rVV10 run on NbN2F4 (P-1) finished: V/N = 16.7 Å³/atom
r2SCAN run on HfZrV10 (C2/m) (remark: without LO-TO splitting) finished: highest Γ-point phonon frequency = 267 cm⁻¹
LDA run on PdAu2InSb (P3m1) finished: density of states within about 0.2 eV of the Fermi energy = 0.356 states/eV per atom
HSE06 run on zinc telluride finished: calculated Eg = 2.25 eV; vs experiment: band gap 2.3 eV (zincblende)
AM05+SOC run on FrScTe2 (P63/mmc) (remark: doubtful: it includes the strain energy of another functional's geometry) finished: enthalpy of formation = -1.15 eV/atom
PBEsol run on In2Al3N3P2 (R3m) finished: density of states within about 0.2 eV of the Fermi energy = 0.120 states/eV per atom, Hill shear modulus = 44.02 GPa, Young's modulus E in the Hill approximation = 116.2 GPa, second-order elastic constant C11 = 162.1 GPa, second-order elastic constant C12 = 62.88 GPa, second-order elastic constant C13 = 72.45 GPa
LDA run on ordered W0.5Mo0.5S2 (P-6m2), ε_biax = +1.5% in the (0001) plane finished: calculated lowest direct band-gap energy E_dir = 1.331 eV; vs experiment: unstrained W0.5Mo0.5S2 (alloy, P63/mmc): smallest direct gap 1.85 eV (photoluminescence)
HISS run on Rb2Zn2OSe2 (C2/m) finished: me* = 0.24 m_0
HSE06 run on Ge2Sn3Si2C (Amm2) finished: density of states within about 0.4 eV of the Fermi energy = 0.187 states/eV per atom, maximum zone-centre phonon frequency ω_max of the modelled cell = 525.5 cm⁻¹
PBEsol run on Sc2SSe2 (Immm) finished: me* = 0.41 m_0
r2SCAN run on NbTi3C2N2 (I4/mmm), in the unit cell of HfTi3C2N2 finished: electron-phonon resistivity at 300 K = 30.8 μΩ·cm
r2SCAN+D3(BJ)-ATM run on ordered Zr0.5Ti2.5Te2 (Cmmm) finished: V/N = 22.5 Å³/atom
HSE06 run on AgZr3 (P-6m2) finished: density of states within about 0.2 eV of the Fermi energy = 0.836 states/eV per atom, ⟨vF⟩ = 3.726 10⁵ m/s
r2SCAN+D3(BJ) run on HgO (P3221), +4.5% biaxial strain in the (11-20) plane finished: lowest optical-branch frequency at the BZ center (negative for an imaginary mode) = 32.12 cm⁻¹
rVV10 run on ZrOHI (R-3m) (remark: without LO-TO splitting) finished: highest Γ-point phonon frequency = 1192 cm⁻¹
HSE06 run on YIr4In (F-43m) finished: calculated Eg = 0.00 eV